First-principles data

- Mn2PAsS6, free-standing 2D crystal: LDA largest spin moment on one atom 1.947 μB
- CsVBr3 (P63/mmc, #194), +1.5% (10-10) biaxial strain: GGA-PBEsol (remark: not the ground state) largest spin moment on one atom 2.479 μB, energy relative to the unstrained cell 1.518 meV/atom, mean in-plane stress, positive in tension 0.508 GPa [lab value: unstrained CsVBr3 (P63/mmc): ordered moment = 1.87 μB (for V, neutron diffraction)]
- GdAu6In6 (C2/m): PBE+U largest spin moment on one atom 6.990 μB
- HgFe2As4O14 (P-1, #2): r²SCAN largest spin moment on one atom 4.180 μB
- CeOTe (P3m1), -1.6% biaxial strain in the (11-20) plane: GGA-PBE largest spin moment on one atom 0.135 μB, energy relative to the unstrained cell 1.695 meV/atom, mean in-plane stress, positive in tension -0.664 GPa
- CdCrF4 (I4/mcm, #140), sheared by +1.5% between the [110] and [001] axes: GGA-PBE largest spin moment on one atom 3.650 μB, energy relative to the unstrained cell 0.286 meV/atom, shear stress 0.454 GPa
- SbFeCTe (Pmn21), on the lattice of RuFeCTe: HSE largest spin moment on one atom 1.851 μB
- Hf3Ti2Ga3 (P63/mcm, #193), ε_biax = +1.6% in the (0001) plane, all other strains zero: GGA-PBEsol largest spin moment on one atom 0.164 μB, energy relative to the unstrained cell 9.812 meV/atom, mean in-plane stress, positive in tension 5.188 GPa
- sodium ferrite (NaFeO2) (C2/m, #12): WC+U largest spin moment on one atom 4.164 μB [lab value: NaFeO2 (β, Pna21): ordered moment = 4.2 μB (for Fe, 290 K)]
- SrMnB3O7 (Cmme): r²SCAN largest spin moment on one atom 3.750 μB
- LiCrSi2O6 pyroxene (C2/c, #15), FM: AM05 largest spin moment on one atom 2.727 μB [lab value: LiCrSi2O6 (P21/c): ordered moment = 2.06 μB (for Cr, by neutron diffraction)]
- VNi2AlO6 (R3, #146): GGA-PBE largest spin moment on one atom 1.476 μB
- NaCr4Mn3O12 (Im-3, #204): PBE+U largest spin moment on one atom 3.940 μB
- cesium nickel chloride (CsNiCl3) (P63/mmc, #194), uniaxially strained by +1.2% along [0001]: vdW-DF-cx largest spin moment on one atom 1.425 μB, energy relative to the unstrained cell 0.703 meV/atom, uniaxial stress, positive in tension 0.680 GPa [lab value: unstrained CsNiCl3 (P63/mmc): ordered moment = 1.04 μB (for Ni, neutron scattering)]
- HfNbZrTiO8 (I-4), +2.4% biaxial strain in the (001) plane: GGA-PBE largest spin moment on one atom 0.428 μB, mean in-plane stress, positive in tension 9.834 GPa
- SrCr2P2O10 (Fddd): PBE+U largest spin moment on one atom 2.590 μB
- NaCoGe3O8 (Pc, #7): PBE+U largest spin moment on one atom 3.050 μB
- NaLiNi2F7 (C2/m, #12): PBE+U largest spin moment on one atom 2.340 μB
- NaMn7O7F (P3m1): GGA-PBEsol (remark: not the ground state) largest spin moment on one atom 4.456 μB
- cubic SrVO3, ferromagnetic (001) sheets with alternating magnetization: GGA-PBEsol (remark: doubtful) largest spin moment on one atom 0.143 μB
- SbFeO3 (R3c, #161): PBE+U largest spin moment on one atom 4.181 μB
- cubic LaFeO3 (Pm-3m), at 5 GPa: r²SCAN (remark: doubtful) largest spin moment on one atom 3.480 μB [lab value: LaFeO3 (Pnma) at ambient pressure: ordered moment = 3.77 μB (powder, for Fe, time-of-flight neutron diffraction)]
- LiCr3Co2O8 (R3m): PBE+U largest spin moment on one atom 2.850 μB
- NiVP2O8 (P21/m, #11): PBE+U largest spin moment on one atom 1.820 μB
- Sr3TiRuO7 (I4mm, #107), ε_biax = -4.5% in the (110) plane, all other strains zero: GGA-PBEsol (remark: doubtful) largest spin moment on one atom 0.147 μB
- TiFeO3 (R3c, #161): GGA-PBE largest spin moment on one atom 3.609 μB [lab value: TiFeO3 (R-3): ordered moment = 4 μB (for Fe, approximate, neutron diffraction)]
- LiFeNbO4 (Imma), +1.5% shear strain between [100] and [010]: vdW-DF-C09 largest spin moment on one atom 3.583 μB
- Cs2RbCrF7 (Cmmm, #65): r²SCAN largest spin moment on one atom 1.960 μB
- Ca2LuVO6 (P21/c, #14): r²SCAN largest spin moment on one atom 0.000 μB
- nickel oxide (NiO) (R-3m, #166), sheared by +5.4% between the [1-100] and [0001] axes: vdW-DF largest spin moment on one atom 1.315 μB [lab value: unstrained NiO (rhombohedral, R-3m): ordered moment = 2 μB (for Ni, neutron diffraction)]
- BiMnSnO5 (C2/m): PBE+U largest spin moment on one atom 1.970 μB
- Li2Co3SbO8 (R-3m): PBE+U largest spin moment on one atom 0.000 μB